r²SCAN predicts that ZrHfSr2O6 (Fm-3m) has a formation energy of -3.58 eV per atom.
r²SCAN predicts that In8O8STe3 (P4/mmm) (remark: doubtful: it includes the strain energy of another functional's geometry) has a formation energy of -1.10 eV per atom.
PET-OMAD-S (machine-learned potential) predicts that SrN2 (strontium diazenide) (I4/mmm) (remark: without LO-TO splitting) has a highest zone-center phonon frequency of 1554 cm⁻¹.
r²SCAN predicts that PbMg (Pmma) (under biaxial strain of +3% in the (001) plane, other dimensions fixed) has a mean Fermi velocity of 11.53 10⁵ m/s and a mean in-plane stress, positive in tension of 2.488 GPa.
PBE+D3(BJ) gives marcasite-type iron diselenide a shear modulus (Hill average) of 100.6 GPa, a Young's modulus (Hill average) of 240.3 GPa, a Poisson's ratio (Hill average) of 0.195, a longitudinal speed of sound in a polycrystal of 6.008 km/s and a transverse speed of sound in a polycrystal of 3.698 km/s.
PET-OMat-S (machine-learned potential) gives Ga3SbSeTe5 (Cm) a lowest optical phonon at the zone centre (negative if imaginary) of -32.76 cm⁻¹.
GGA-PBEsol gives NaAsF6 (sodium hexafluoroarsenate) (Fm-3m) a Poisson's ratio (Hill average) of 0.323, a longitudinal speed of sound in a polycrystal of 3.521 km/s, a transverse speed of sound in a polycrystal of 1.800 km/s and an elastic Debye temperature of 233.6 K.
GGA-PBE gives CrSr3N3 (P63/m) (+1% uniaxial deformation along [1-100]) a volume of 20.0 Å³ per atom.
GGA-PBEsol predicts that CaCs2Cl4 (I4/mmm) (in the Cs2CrCl4 lattice) has a mean distance to the nearest neighbour of 2.751 Å and a mean distance from the Ca site to its 6 nearest neighbours of 2.564 Å.
LDA gives Pt3SSe3Te2 (P3m1) a computed band gap of 0.00 eV.
PET-OMAD-S (machine-learned potential) predicts that Sc2InBN4 (R-3m) has a volume of 10.1 Å³ per atom.
GGA-PBE gives a nanosheet of NbSSe (isotropic in-plane strain of -0.5%) a density of states within about 0.2 eV of the Fermi level of 0.921 states/eV per atom, an energy relative to the unstrained cell of 0.770 meV/atom and a mean in-plane stress, positive in tension of -0.671 N/m.
CHGNet 0.3.0 (machine-learned potential) predicts that Nb2VN3 (P-6m2) (+3.6% biaxial strain in the (0001) plane, other dimensions held) has an energy relative to the unstrained cell of 44.85 meV/atom and a mean in-plane stress, positive in tension of 17.76 GPa.
GGA-PBE gives Ti2NbHfO8 (Pm) a largest spin moment on one atom of 0.280 μB.
AM05 gives ZrHf2GeO8 (Pmm2) (remark: doubtful: it includes the strain energy of another functional's geometry) a formation energy of -3.01 eV per atom.
LDA gives InYSr2Se5 (Cmc21) (in the Ba2YInSe5 lattice) a hole mass (harmonic mean over directions) of 0.574 m_e.
rSCAN gives ordered Mg0.5Zn0.5O (P3m1) a computed smallest direct gap of 2.319 eV. When Mg0.5Zn0.5O (alloy, P63mc) is measured, the band gap is 4.5 eV (film).
EAM (force field) predicts that NiPtCoFe (Pmmm) (-0.75% uniaxial deformation along [010]) has a volume of 11.7 Å³ per atom.
GGA-PBEsol predicts that HfSi2O6 (C222) (in the TiSi2O6 lattice) (remark: without LO-TO splitting) has a highest zone-center phonon frequency of 1239 cm⁻¹.
LDA gives Co2Si (Pnma) (spins ferromagnetic) a density of states within about 0.4 eV of the Fermi level of 0.998 states/eV per atom, a spin polarisation near the Fermi level of -14.74 % and a largest spin moment on one atom of 0.473 μB.
r²SCAN gives Li2BeSiO4 (lithium beryllium silicate) (Pc) (remark: doubtful: it includes the strain energy of another functional's geometry) a formation energy of -2.87 eV per atom.
GGA-PBEsol gives CsKHfF6 (P3m1) (+2.4% biaxial strain in the (0001) plane) a volume of 18.3 Å³ per atom.
EAM (force field) predicts that AuPt (R-3m) (under biaxial strain of +1.6% in the (0001) plane, other dimensions fixed) has an energy relative to the unstrained cell of 11.34 meV/atom and a mean in-plane stress, positive in tension of 6.065 GPa.
LDA predicts that 2H-zinc sulfide (+1.6% uniaxial deformation along [11-20]) has a lowest optical phonon at the zone centre (negative if imaginary) of 61.60 cm⁻¹.